formula & space group & case & method & remark & result & experimental value \\
\hline
NbPdGe & P$\bar{6}$2m & - & AM05 & - & atomic volume 15.6 Å³/atom & - \\
Ag2SO2 & Fdd2 & - & HSE06 hybrid DFT & doubtful: it includes the strain energy of another functional's geometry & formation energy from the elements 0.40 eV/atom & - \\
NiPtBr$_{6}$ & R$\bar{3}$ & - & PBEsol+SOC & not the ground state & total magnetic moment per atom 0.25 Bohr magnetons per atom & - \\
beta1-Cu3Al & Fm-3m & - & r2SCAN meta-GGA & - & electronic DOS in a window of about ±0.2 eV centered on the Fermi energy 0.254 states/eV per atom; ⟨v$_{F}$⟩ 12.33 10⁵ m/s & - \\
Ba2Al3GaO8 & P1 & - & GGA-PBEsol & - & volumetric mass density 4.372 g/cc; mean nearest-neighbor separation 1.890 Å; a 5.215 Å; unit-cell parameter b 5.244 Å; c-axis lattice parameter 8.846 Å; average distance d$_{avg}$ from Al to the 4 nearest atoms 1.762 Å & - \\
Sr2CdO3 & P-3m1 & - & HSE12 & - & theoretical minimum direct band gap 4.243 eV & - \\
RbAgC2 & P4/mmm & - & TASK & - & theoretical minimum direct band gap 3.729 eV & - \\
BiSb$_{3}$S$_{4}$Te$_{2}$ & Cm & - & HSE06+D3(BJ) & - & formation energy from the elements -0.31 eV/atom & - \\
AlNbMo$_{4}$ & P$\bar{3}$m1 & - & r2SCAN meta-GGA & - & min. optical phonon freq. at Γ (imag. as negative) 163.2 cm^-1 & - \\
TlFeB$_{2}$O$_{6}$ & R$\bar{3}$ & - & DSH & not the ground state & total magnetic moment per atom 0.50 Bohr magnetons per atom & - \\
Ag$_{2}$HgSiTe$_{4}$ & I$\bar{4}$2m & - & TASK & - & electron band mass 0.08 m_0 & - \\
SrSi & R-3m & - & r2SCAN meta-GGA & - & atomic volume 30.6 Å³/atom & SrSi (Cmcm): volume = 27.64 Å³/atom (diffraction) \\
CrCdInF6 & P312 & - & r2SCAN+SOC & - & total magnetic moment per atom 0.33 Bohr magnetons per atom & - \\
CuAgZnSiSe$_{4}$ & I$\bar{4}$ & - & HSE06 hybrid DFT & without LO-TO splitting & highest phonon wavenumber at q = 0 (without LO–TO splitting) 415 cm^-1 & - \\
Sn$_{3}$Ge$_{2}$Si & I$\bar{4}$m2 & - & HSE06 hybrid DFT & - & min. optical phonon freq. at Γ (imag. as negative) 58.28 cm^-1 & - \\
MgO & F-43m & - & RPA@r2SCAN & - & formation energy from the elements -2.92 eV/atom & MgO (NaCl type, Fm-3m): formation enthalpy = -601.7 kJ/mol, or -3.118 eV/atom (298 K) \\
Co$_{3}$PdSi$_{4}$ & R3 & - & PET-OMat-S (machine-learned potential) & - & atomic volume 11.7 Å³/atom & - \\
MoPt$_{2}$Au$_{2}$ & P$\bar{3}$m1 & - & vdW-DF3-opt1 & - & atomic volume 16.1 Å³/atom & - \\
BiGaO$_{3}$ & Cm & at 3 GPa & r2SCAN+D3(BJ)-ATM & without LO-TO splitting & highest phonon wavenumber at q = 0 (without LO–TO splitting) 668 cm^-1 & - \\
Ta$_{5}$ZrC$_{3}$ & P3m1 & - & MACE-MPA-0 (machine-learned potential) & without LO-TO splitting & highest phonon wavenumber at q = 0 (without LO–TO splitting) 560 cm^-1 & - \\
Rb$_{2}$AgAlBr$_{6}$ & Fm$\bar{3}$m & in the unit cell of Rb$_{2}$AgAlCl$_{6}$ & GGA-PBEsol & doubtful & low-frequency dielectric constant 8.1 & - \\
Mg$_{3}$GeC$_{2}$N$_{6}$ & C2/m & - & GGA-PBEsol & doubtful: it relaxed to a cell whose proportions differ from the given one's by over 8% & formation energy from the elements -0.42 eV/atom & - \\
Hf$_{2}$Cl$_{4}$IBr$_{3}$ & P1 & - & DFT-LDA & - & theoretical band gap 2.81 eV & - \\
Fe3Ni2 & C2/m & - & AM05 & doubtful: it includes the strain energy of another functional's geometry & formation energy from the elements 0.03 eV/atom & - \\
BeHgZnSe3 & Imm2 & - & r2SCAN meta-GGA & - & directional harmonic mean hole mass ⟨1/m$_{h}$*⟩⁻¹ 0.254 m_0 & - \\
GeIBr$_{2}$ & C2/m & - & HSE06+D3 & - & theoretical minimum direct band gap 3.444 eV & - \\
CdPbS$_{2}$ & P4/mmm & - & HSE06 hybrid DFT & - & formation energy from the elements -0.53 eV/atom & - \\
platinum ditelluride & P$\bar{3}$m1 & - & GGA-PBEsol & - & Debye temperature from elastic constants 222.1 K & - \\
CsHgInBr$_{6}$ & P312 & - & GGA-PBEsol & - & B$_{0}$ 13 GPa & - \\
ScLaCuGa & F$\bar{4}$3m & - & GGA-PBEsol & - & theoretical band gap 0.00 eV & - \\
AgInSTe & Cc & - & GGA-PBEsol & - & formation energy from the elements -0.31 eV/atom & - \\
Ti$_{2}$MoGa & P4/mmm & - & SCAN+rVV10 & - & electronic DOS in a window of about ±0.2 eV centered on the Fermi energy 0.618 states/eV per atom; ⟨v$_{F}$⟩ 3.774 10⁵ m/s & - \\